| Formula | Symmetry | System | Method | Remark | Average volume per atom [Å³/atom] | experiment |
|---|---|---|---|---|---|---|
| Ta2NbVC3 | Cm | - | r2SCAN | - | 11.9 | - |
| orthorhombic Ti$_2$W$_2$Co$_2$NiPt | Cmmm | under biaxial strain of -1% in the (001) plane | r2SCAN | - | 13.4 | - |
| monoclinic Rb$_6$H$_4$ClF | C2/m | - | HSE06 | - | 28.3 | - |
| orthorhombic Zr$_3$AlO | Cmcm | - | PBEsol | - | 16.8 | - |
| trigonal SiC | P3m1 | under biaxial strain of -1% in the (11-20) plane | GFN1-xTB (tight binding) | - | 11.1 | unstrained SiC (R3m): volume 10.35 Å³/atom (diffraction) |
| trigonal InGa$_3$PAs$_3$ | P3m1 | - | r2SCAN | - | 23.5 | - |
| orthorhombic ScGa$_2$ | Cmcm | - | GAM | doubtful: it relaxed to a cell whose proportions differ from the given one's by over 8% | 18.3 | ScGa2 (Imma): volume 18.06 Å³/atom (diffraction) |
| trigonal In$_3$Ag$_2$Co$_2$Sb$_3$ | P3m1 | at 4 GPa | r²SCAN+SOC | - | 20.3 | - |
| monoclinic AlVNb$_2$O$_8$ | Cm | NM calculation | PBEsol | - | 12.0 | - |
| cubic UNi$_5$ | F-43m | - | PET-OMat-S (machine-learned potential) | - | 12.8 | - |
| rhombohedral Ge$_7$Si$_6$C | R3m | - | PBEsol | - | 19.9 | - |
| TaPd6Al | P4/mmm | +1% uniaxial strain along [001] | r2SCAN | - | 14.9 | - |